Simulation summary

With r²SCAN+SOC, we obtain for orthorhombic GaLi2 (Cmcm) (-1% uniaxial strain along [010]) an average volume per atom of 15.2 Å³ per atom. When unstrained GaLi2 (Cmcm) is measured, the volume is 15.83 Å³/atom (diffraction).
Calculations on berndtite (SnS2) (P-3m1) with BEEF-vdW yield an average volume per atom of 25.5 Å³ per atom.
Calculations on VWCo2Sb2 (P-4m2) with optB86b-vdW yield an average volume per atom of 16.8 Å³ per atom.
With DFT-PBEsol, we obtain for orthorhombic BiBaS3 (Imma) an average volume per atom of 27.5 Å³ per atom.
With PET-OMAD-S (machine-learned potential), we obtain for tetragonal Ta3Nb (P4/mmm) an average volume per atom of 17.6 Å³ per atom.
With optPBE-vdW, we obtain for monoclinic TiWSi2 (P2_1/m) an average volume per atom of 14.8 Å³ per atom.
Calculations on rhombohedral MgSrO2 (R-3m) with DFT-r2SCAN yield an average volume per atom of 13.0 Å³ per atom.
With rev-vdW-DF2, we obtain for CdZn2SSe2 (Cm) an average volume per atom of 24.1 Å³ per atom.
Calculations on Mg4SSeTe2 (Amm2) with DFT-HSE06 yield an average volume per atom of 28.8 Å³ per atom.
Calculations on YB2 (Cmcm) with DFT-r2SCAN yield an average volume per atom of 14.0 Å³ per atom. Experiment gives YB2 (P6/mmm) a volume of 12.12 Å³/atom (diffraction).
Calculations on rhombohedral Sn2TlKBr6 (R3) with PET-OMat-S (machine-learned potential) yield an average volume per atom of 39.6 Å³ per atom.
Calculations on monoclinic K2HSI (P2_1/m) with DFT-PBEsol yield an average volume per atom of 30.5 Å³ per atom.
Calculations on Hf3TiSe8 (C2/m) with DFT-r2SCAN yield an average volume per atom of 24.4 Å³ per atom.
With DFT-r2SCAN, we obtain for tetragonal AuLa3N3 (P4/mmm) an average volume per atom of 18.5 Å³ per atom.
Calculations on rhombohedral Ga6InP7 (R3m) with DFT-PBEsol yield an average volume per atom of 20.8 Å³ per atom.
With DFT-r2SCAN, we obtain for orthorhombic Zn2Cd2SSe3 (Amm2) an average volume per atom of 24.8 Å³ per atom.